Calculated properties

At the HSE06+SOC level, holes in orthorhombic SrCuScSeS$_2$ (No. 63) shows a highest power factor normalised by the relaxation time at 300 K with a Seebeck coefficient of magnitude no less than 100 microvolts per K of 6.2 ×10¹⁰ W/(m K² s).
According to r²SCAN, tetragonal CuAlSiSe$_4$ (No. 82) has a heat of formation of -0.65 eV/atom.
In the lab, Cd2SeS (alloy, P63mc) shows a refractive index of 2.35 (film, transmission). According to r²SCAN, Cd2SeS (P3m1) has a refractive index n$_⊥$ for polarisation normal to c of 2.423 and a refractive index for light polarized along the c axis of 2.434.
At the r2SCAN+rVV10 level, CdGaSbSe (R3m) shows a volume per atom of 28.4 Å^3/atom.
At the r2SCAN+rVV10 level, monoclinic FeNbS$_5$ (No. 11) shows a phonon contribution to the Helmholtz free energy (T = 50 K) of 44 meV/atom, a phonon contribution to the Helmholtz free energy (T = 100 K) of 42 meV/atom, a phonon contribution to the Helmholtz free energy (T = 200 K) of 29 meV/atom, a phonon contribution to the Helmholtz free energy (T = 298 K) of 6 meV/atom, a phonon contribution to the Helmholtz free energy (T = 600 K) of -103 meV/atom and a phonon contribution to the Helmholtz free energy (T = 1000 K) of -307 meV/atom.
When ZrSi (Cmcm) is measured, the volume is 17.49 Å³/atom (diffraction). According to r²SCAN, beta-ZrSi has a volume per atom of 17.6 Å^3/atom.
At the r2SCAN+rVV10 level, trigonal HgCdS$_2$ (No. 156) shows an average on-site force constant of Hg of 70 N/m, an average on-site force constant of Cd of 96 N/m and an average on-site force constant of S of 121 N/m.
According to r2SCAN+SOC, holes in tetragonal Ba$_2$YO$_3$F (No. 129) has a highest power factor normalised by the relaxation time at 300 K with a Seebeck coefficient of magnitude no less than 100 microvolts per K of 13 ×10¹⁰ W/(m K² s).
According to r²SCAN, rhombohedral CaGe(BO$_3$)$_2$ (No. 148) has an α$_e$ of 3.53, an electron polaron binding energy E$_p$ of 274 meV, an electron polaron mass of 3.1 m0, a hole Fröhlich coupling constant of 7.14 and an average LO phonon energy of 75 meV.
At the r2SCAN+rVV10 level, monoclinic Ag(NO$_3$)$_2$ (No. 15) shows a shortest N–O distance of 1.21 angstrom and a shortest Ag–O distance of 2.16 angstrom.
At the r2SCAN+SOC level, holes in rhombohedral MgCd$_4$S$_5$ (No. 160) shows a maximum PF/τ at 300 K of 6.4 ×10¹⁰ W/(m K² s), a maximum PF/τ at 600 K of 21 ×10¹⁰ W/(m K² s) and a maximum PF/τ at 900 K of 40 ×10¹⁰ W/(m K² s).
According to r²SCAN, ScAlO$_3$ perovskite (No. 62) (calculated at 300 K) has a third-order anharmonic force in classically sampled thermal configurations as a percent of the harmonic force of 12, a Γ$_{4ph}$ as a percentage of Γ$_{total}$ for heat-carrying phonons of 7 and an off-diagonal contribution to lattice thermal conductivity in percent of 6.
According to r²SCAN, tetragonal Zn$_2$AuGaTe$_4$ (No. 121) has a powder SHG coefficient of 121 pm/V, a maximum SHG coefficient d for parallel pump and harmonic polarizations of 165 pm/V and a Miller's ratio of 0.147 pm/V.
At the r²SCAN level, orthorhombic LaPdIn$_4$ (No. 63) shows a ħω_ph at 50% of cumulative ρ(77 K) of 8.6 meV.
At the r2SCAN+SOC level, holes in monoclinic VP$_2$ (No. 12) (remark: The undoped crystal's own electrons and holes change the coefficient by 10 μV/K or more up to 10²¹ per cm³ at 300 K, up to 10²¹ at 600 K and up to 10²¹ at 900 K, and the second set's often at heavier doping and lower temperature too. Those values, of which some even have their sign reversed, hang on the overlap, and on giving electrons and holes the same relaxation time. r2SCAN can close a real gap. HSE06 gives these bands no gap) shows a maximum PF/τ at 300 K of 4.3 ×10¹⁰ W/(m K² s), a maximum PF/τ at 600 K of 12 ×10¹⁰ W/(m K² s) and a maximum PF/τ at 900 K of 13 ×10¹⁰ W/(m K² s).
According to r²SCAN, monoclinic LaYO$_2$Se (No. 11) (calculated at 300 K) has a phonon frequency at which cumulative κ$_{lat}$ reaches 50% of the total of 58 cm^-1 and a phonon frequency at which cumulative κ$_{lat}$ reaches 90% of the total of 209 cm^-1.
According to r2SCAN+U, monoclinic Ba$_3$MnSb$_2$O$_9$ (No. 15) has a root-mean-square displacement of Ba along one axis at 0 K of 0.038 angstrom, a root-mean-square displacement of Mn along one axis at 0 K of 0.041 angstrom, a root-mean-square displacement of Sb along one axis at 0 K of 0.030 angstrom and a root-mean-square displacement of O along one axis at 0 K of 0.063 angstrom.
According to r²SCAN, rhombohedral Li$_6$TeO$_6$ (No. 148) has a static dielectric constant ε$_0$ of 10.7.
At the r²SCAN level, tetragonal Lu$_2$Ge$_2$O$_7$ (No. 92) (calculated at 300 K) shows a κ$_{ph}$ of 4.7 W/(m·K), a κ$_{lat}$ without phonon-isotope scattering of 4.7 W/(m·K), a lattice thermal conductivity κ$_L$ for 100 nm grains of 3.0 W/(m·K), a phonon thermal diffusivity of 1.9 mm²/s, a volumetric heat capacity at constant volume of 2.46 MJ/(m³ K) and a heat-capacity-weighted mean anharmonic linewidth relative to frequency (%) of 1.9.
At the r2SCAN+U level, orthorhombic Ga$_2$VO$_4$ (No. 74) shows a root-mean-square displacement of Ga along one axis at 0 K of 0.036 angstrom, a root-mean-square displacement of V along one axis at 0 K of 0.037 angstrom and a root-mean-square displacement of O along one axis at 0 K of 0.051 angstrom.
At the r²SCAN level, AgCrSnSe2S2 (Imm2) (at 300 K) shows a phonon thermal conductivity in the a direction inside one 100 nm grain of 1.4 W/(m·K), an intragranular κ$_{lat}$ along the b axis (grain size 100 nm) of 1.8 W/(m·K) and a lattice thermal conductivity along the c axis within a single 100 nm grain of 1.3 W/(m·K).
According to r²SCAN, tetragonal BaScSe$_2$F (No. 123) (calculated at 600 K) has a third-order anharmonic force in classically sampled thermal configurations as a percent of the harmonic force of 26, a Γ$_{4ph}$ as a percentage of Γ$_{total}$ for heat-carrying phonons of 21 and an off-diagonal contribution to lattice thermal conductivity in percent of 11.
When ZnSe (F-43m) is measured, the electronic permittivity is 5.9 and the refractive index is 2.61 (at 600 nm, CVD material). According to r²SCAN, 6H-ZnSe (No. 186) has a high-frequency relative permittivity of 6.37, an ionic dielectric constant of 3.03, a RI of 2.52, a Δn of 0.005, a reflectance R (hν < E$_g$) of 0.187 and an α$_e$ of 6.97 Å³ per formula unit.
At the r2SCAN+SOC level, electrons in Y3Au3Sb4 (I-43d) (remark: The undoped crystal's own electrons and holes change the coefficient by 10 μV/K or more up to 10¹⁸ per cm³ at 600 K and up to 10¹⁹ at 900 K, and the second set's often at heavier doping and lower temperature too. Those values hang on the gap, and on giving electrons and holes the same relaxation time. r2SCAN usually makes a gap too narrow. HSE06 gives these bands a gap of 0.86 eV) shows a highest power factor normalised by the relaxation time at 300 K with a Seebeck coefficient of magnitude no less than 100 microvolts per K of 12 ×10¹⁰ W/(m K² s).